O3ScY (P3m1, no. 156), P = 10 GPa by B3PW91 → calculated Eg^dir 6.265 eV
S2SeSn4Te (Pm, no. 6), (001) plane strained biaxially by +1.2% by HSE06@PBE (remark: doubtful: the step to a band edge, which was taken from another method's bands, may not hold here) → calculated Eg^dir 1.200 eV
S8TiZr3 (Amm2, no. 38) by DFT (LDA) → calculated Eg^dir 0.445 eV
Hf2N2O (Cm, no. 8) by DFT-PBE → calculated Eg^dir 2.204 eV
Ge3N8Si3 (Cc, no. 9), (100) plane strained biaxially by -1% by HSE06@PBE → calculated Eg^dir 5.056 eV
GeN4Si2 (Pm, no. 6), (001) plane strained biaxially by -0.8% by PBE0@PBE → calculated Eg^dir 5.968 eV
PZT 50/50 (Amm2, no. 38) by B3LYP → calculated Eg^dir 3.876 eV
Pb2TiSnO6 (Fm-3m), +2% uniaxial strain along [110] by WC → calculated Eg^dir 2.492 eV
AlGa2N3 (Imm2, no. 44), (001) plane strained biaxially by +1% by DFT-PBEsol → calculated Eg^dir 2.368 eV; vs measured: AlGa2N3 (alloy, P63mc): band gap = 4.09 eV (film, photoluminescence peak)
magnesium oxide (Fm-3m, no. 225) by rSCAN → calculated Eg^dir 5.698 eV; vs measured: band gap = 7.8 eV (magnesia)
S2Se2SnTi (P3m1, no. 156), (0001) plane strained biaxially by +1% by DFT (LDA) (remark: doubtful: the gap is so narrow that the bands may be crossed or inverted) → calculated Eg^dir 0.278 eV
I6Pb2Sn (P-3m1, no. 164), (0001) plane strained biaxially by -1.5% by HSE06@PBE → calculated Eg^dir 2.524 eV
PbSnS2 (Pmm2) by LAK (remark: doubtful: the gap is so narrow that the bands may be crossed or inverted) → calculated Eg^dir 0.353 eV
LaY2NbO7 (Cmcm) by HSE06@PBE → calculated Eg^dir 5.021 eV
CaHf2O6Sn (Amm2, no. 38), at the lattice parameters of SnSrHf2O6 by DFT-PBE → calculated Eg^dir 3.300 eV
LaScAl2O6 (P4/mmm), at 5 GPa by revPBE → calculated Eg^dir 2.534 eV
potassium zinc fluoride fluoroperovskite, under uniaxial strain of -2.4% in the [001] direction by DFT-HSE06 → calculated Eg^dir 7.447 eV
InS3Sb, 2D sheet by HSE06@PBE → calculated Eg^dir 2.565 eV
half-Heusler PtSnTi, (001) plane strained biaxially by -1.5% by DFT-HSE06 → calculated Eg^dir 2.198 eV
AlGa5N6 (P31m, no. 157), (0001) plane strained biaxially by +0.75% by HSE06@PBE → calculated Eg^dir 3.243 eV
rutile-type ZrO2 (P42/mnm) by PBEsol0 → calculated Eg^dir 5.968 eV; vs measured: ZrO2 (monoclinic, P21/c): smallest direct gap = 5.3 eV (electron energy loss spectroscopy)
Mg3Al2N4 (C2/c), -2.25% biaxial strain in the (010) plane by PBE+D3 → calculated Eg^dir 3.013 eV
Ge3Si2Sn (I-4m2, no. 119), +3% biaxial strain parallel to (001), zero out-of-plane strain by PBE0 → calculated Eg^dir 0.897 eV
B3 silver chloride, under uniaxial strain of +3% in the [110] direction by GW (G0W0@PBE) → calculated Eg^dir 2.781 eV; vs measured: unstrained AgCl (Fm-3m): smallest direct gap = 5.1 eV (roughly, at an unstated temperature, from the absorption edge)